Calculated properties

When cubic SrTiO₃ [Pm3̄m] (+1% (001) biaxial strain) is calculated with GW (G0W0@PBE), the calculated minimum direct band gap is 3.506 eV. Experiment gives unstrained SrTiO3 (perovskite, Pm-3m) a smallest direct gap of 3.75 eV (ellipsometry). When wurtzite AlP (pressure: 2 GPa) is calculated with DFT-PBE, the calculated minimum direct band gap is 2.487 eV. Experimentally, AlP (phase not stated) at ambient pressure has a smallest direct gap of 3.62 eV (77 K). We ran r2SCAN+D3(BJ) on rock-salt LaAs [Fm-3m] (remark: doubtful: the gap is so narrow that the bands may be crossed or inverted) and found that its calculated minimum direct band gap is 0.386 eV. We ran HSEsol on ZrSiC₂ [P6₃mc] and found that its calculated minimum direct band gap is 1.222 eV. When ordered Mg₀.₅Zn₀.₅O [P4/mmm] is calculated with GW (G0W0@PBE), the calculated minimum direct band gap is 4.035 eV. As measured, Mg0.5Zn0.5O (alloy, P63mc) has a band gap of 4.5 eV (film). We ran SCAN on Zn2SSe [R3m] and found that its calculated minimum direct band gap is 2.020 eV. When rock-salt CsBr (pressure: 3 GPa) is calculated with PBE0, the calculated minimum direct band gap is 6.599 eV. Experimentally, CsBr (Pm-3m) at ambient pressure has a band gap of 7.3 eV. We ran HSE06@PBE on Hf₃S₄Se₂ [P3̄m1] (P3̄m1 configuration, 17% heteroatomic pairs) and found that its calculated minimum direct band gap is 1.894 eV. We ran DFT-PBE on CdZnGe₂O₆ [R3] (in the CdZnSn₂O₆ lattice) and found that its calculated minimum direct band gap is 0.915 eV. We ran PBE+U on Sr₃ZrTi₂O₉ [Cmmm] (-1.5% (001) biaxial strain) and found that its calculated minimum direct band gap is 2.771 eV. We ran hybrid DFT (HSE06) on vacancy-ordered double perovskite Cs₂TiCl₆ (pressure: 4 GPa) and found that its calculated minimum direct band gap is 3.546 eV. We ran vdW-DF-cx on GeSi₂O₆ [C222] (+1.6% axial strain along [001] at fixed cross-section) and found that its calculated minimum direct band gap is 4.203 eV. We ran HSE06@PBE on YNbO₄ [P2₁] and found that its calculated minimum direct band gap is 4.872 eV. When YNbO4 (C2/c) is measured, the band gap is 4.1 eV. We ran r2SCAN+rVV10 on CuAu-ordered Ga₀.₅Al₀.₅As [P4̄m2] and found that its calculated minimum direct band gap is 1.572 eV. We ran DFT-PBE on Pb₆SiO₈ [P6₃mc] (in the Sn₆SiO₈ lattice) and found that its calculated minimum direct band gap is 1.870 eV. We ran DFT-PBE on SnGeSi6 [P-42m] (+0.75% uniaxial strain along [110]) (remark: doubtful: the gap is so narrow that the bands may be crossed or inverted) and found that its calculated minimum direct band gap is 0.138 eV. When GaAs (in the GaP lattice) is calculated with DFT-PBE, the calculated minimum direct band gap is 1.137 eV. Measurements on unstrained GaAs (zincblende, F-43m) find a band gap of 1.5 eV. We ran PBE+U on TiO₂ [Fm3̄m] (in the HfO₂ lattice) and found that its calculated minimum direct band gap is 1.863 eV. Measurements on unstrained TiO2 (anatase, I41/amd) find a smallest direct gap of 3.5 eV. We ran PBE0@PBE on Pb₂SbBr [P3m1] (+1.5% biaxial strain in (0001), no Poisson relaxation) and found that its calculated minimum direct band gap is 1.298 eV. When a sheet of BiSbTe3 is calculated with DFT (r2SCAN) (remark: doubtful), the calculated minimum direct band gap is 1.243 eV. We ran GW (G0W0@PBE) on Al4Se3S [P3m1] (+0.8% biaxial strain in the (0001) plane) and found that its calculated minimum direct band gap is 3.151 eV. We ran HSEsol on ScGaN2 [P4/mmm] and found that its calculated minimum direct band gap is 1.169 eV. We ran hybrid DFT (HSE06) on TaVO₅ [Cmcm] (pressure: 6 GPa) and found that its calculated minimum direct band gap is 2.478 eV. We ran HSE06@PBE on Ge₂HfSnO₆ [P4/mmm] and found that its calculated minimum direct band gap is 3.020 eV.